crystal, symmetry, system, functional, remark, result, lab value
CrB-type nickel monoboride, -, -, PBEsol, -, "density of states within about 0.2 eV of the Fermi level 0.285 states/eV per atom; mean Fermi velocity 4.538 10⁵ m/s; Drude plasma energy (mean over directions) 4.954 eV; resistivity times mean free path, ρλ (mean over directions) 10.90 10⁻¹⁶ Ω m²", -
MoRu5, P-6m2, -, r2SCAN, -, "density of states within about 0.2 eV of the Fermi level 0.896 states/eV per atom; Drude plasma energy (mean over directions) 7.263 eV; Drude plasma energy (in the basal plane) 7.533 eV; Drude plasma energy (along c) 6.690 eV; resistivity times mean free path, ρλ (mean over directions) 5.593 10⁻¹⁶ Ω m²; resistivity times mean free path, ρλ (in the basal plane) 5.490 10⁻¹⁶ Ω m²", -
niobium(II) oxide, Pm-3m, -, MS2, -, volume 12.7 Å³ per atom, volume 12.44 Å³/atom (diffraction)
SnSi3, P3m1, -, LAK, -, volume 24.2 Å³ per atom, -
NaLi2Sb, Fm-3m, -, r2SCAN, -, formation energy -0.69 eV per atom, -
rhombohedral germanium(II) telluride, -, (0001)-plane biaxial strain: -1%, PBEsol, doubtful: the gap is so narrow that the bands may be inverted, hole mass (harmonic mean over directions) 0.120 m_e, "GeTe (R3m): hole mass 0.3 m_e (2e+20 carriers per cm³, density-of-states)"
hawleyite (cadmium monosulfide), -, under uniaxial strain of +2.4% in the [111] direction, PET-OMat-S+D3(BJ) (machine-learned potential), -, volume 25.4 Å³ per atom, unstrained CdS (F-43m): volume 24.81 Å³/atom (diffraction)
zincblende zinc monoselenide, F-43m, "(001) plane strained biaxially by +2.4%, remaining dimensions unchanged", PBE, -, energy relative to the unstrained cell 9.067 meV/atom, -
cuprite red copper oxide, -, -, rev-vdW-DF2, -, mean electron effective mass 0.94 electron masses, electron mass 0.96 m_e
LiGa, Fd-3m, -, PBEsol, -, volume 14.5 Å³ per atom, volume 14.67 Å³/atom (diffraction)
sodium indate, R-3m, "[0001] axis strained by -2.25%, remaining dimensions unchanged", PBE+D4, doubtful, hole mass (harmonic mean over directions) 1.516 m_e, -
zincblende gallium monophosphide, -, -, PBEsol, -, mean lattice thermal conductivity at 300 K 102.3 W/(m K); mean lattice thermal conductivity at 300 K with a single isotope of each element 114.1 W/(m K), thermal conductivity 100 W/(m K) (300 K)